HSE06 gives Cs2PdH4 [No. 136] a theoretical band gap of 4.19 eV. HSE06 predicts that BaSrTe2 [No. 166] has a theoretical band gap of 2.35 eV. HISS+SOC gives CaIrRuSn2 [No. 119] a theoretical band gap of 0.00 eV. HSE03 gives Sc2AuIn [No. 123] (pressure: 1 GPa) a theoretical band gap of 0.00 eV. evGW0@r2SCAN gives SiGe [No. 44] a theoretical band gap of 0.50 eV. Experimentally, Si0.5Ge0.5 (alloy, amorphous) has an optical gap of 1.45 eV (film, hydrogenated a-Si,Ge:H, about 50 at.% Ge, glow discharge, Tauc plot). GLLB-SC predicts that HgGaTeI [No. 156] has a theoretical band gap of 1.45 eV. HSE06 predicts that TiRu2NiAl2 [Cmmm] (on the lattice of TiRu2RhAl2) has a theoretical band gap of 0.00 eV. LDA gives Al2Rh [No. 47] a theoretical band gap of 0.00 eV. LDA+SOC predicts that AlGaSe5 [No. 82] has a theoretical band gap of 1.54 eV. HSE06 gives Cu3C [No. 182] a theoretical band gap of 0.00 eV. DD-RSH-CAM gives K2HfCl4Br2 [No. 87] (same cell size and shape as Rb2HfCl4Br2) a theoretical band gap of 6.99 eV. r2SCAN+D4 gives rocksalt BaO [No. 225] (+1.2% equibiaxial strain in (001)) a theoretical band gap of 2.27 eV. In experiments on unstrained BaO (Fm-3m), the band gap is 3.95 eV. r2SCAN+SOC gives Mg2SnHg3Se3Te3 [No. 8] (same cell size and shape as Mg2ZnHg3Se3Te3) a theoretical band gap of 0.87 eV. HSE06 predicts that Ag2TeF6 [No. 162] has a theoretical band gap of 3.06 eV. RS-DDH predicts that hexagonal Be3N2 (-1.2% equibiaxial strain in (0001)) has a theoretical band gap of 5.17 eV. Measurements on Be3N2 (Ia-3) find a band gap of 3.8 eV (film, ellipsometry). r2SCANh predicts that Hg2SiSe3S [No. 1] has a theoretical band gap of 1.70 eV. PBEsol+DMFT gives Ni2RhAl [P4/mmm] (on the lattice of Pt2RhAl) a theoretical band gap of 0.00 eV. HSE06 gives NaIrF6 [No. 148] (uniaxial [1-100] strain of +3%) a theoretical band gap of 1.83 eV. HISS+SOC gives NiGaSb [No. 166] a theoretical band gap of 0.00 eV. LAK gives YNiAl [No. 189] a theoretical band gap of 0.00 eV. SCAN gives HgGa4P4Se [No. 160] a theoretical band gap of 1.02 eV. LDA predicts that InAl3N2As2 [No. 8] has a theoretical band gap of 0.00 eV. PBEsol gives HfPt2Se4Te2 [No. 164] (same cell size and shape as TiPt2Se4Te2) a theoretical band gap of 0.00 eV. HSE06 gives SrPbSSe [No. 123] a theoretical band gap of 1.41 eV. HSE06 gives CsLiMnTe2 [I-4m2] (+0.8% biaxial strain in the (001) plane) (remark: not the ground state) a theoretical band gap of 2.26 eV. SCAN gives AgCu2Pt [No. 40] a theoretical band gap of 0.00 eV. DD-RSH-CAM gives InGa2AlAs4 [No. 25] (same cell size and shape as InGa2AlP4) a theoretical band gap of 1.88 eV. LDA gives Ag2HfI6 [R-3] (on the lattice of Na2HfI6) a theoretical band gap of 1.24 eV. r²SCAN predicts that In5GaAs2Sb4 [C2] has a theoretical band gap of 0.00 eV. HSE06 gives RbLi2F3 [No. 71] (same cell size and shape as KLi2F3) a theoretical band gap of 9.90 eV. r²SCAN gives Mg2Cd2STe3 [No. 25] a theoretical band gap of 1.60 eV. AM05 predicts that Rb2YScSe4 [No. 10] has a theoretical band gap of 1.57 eV.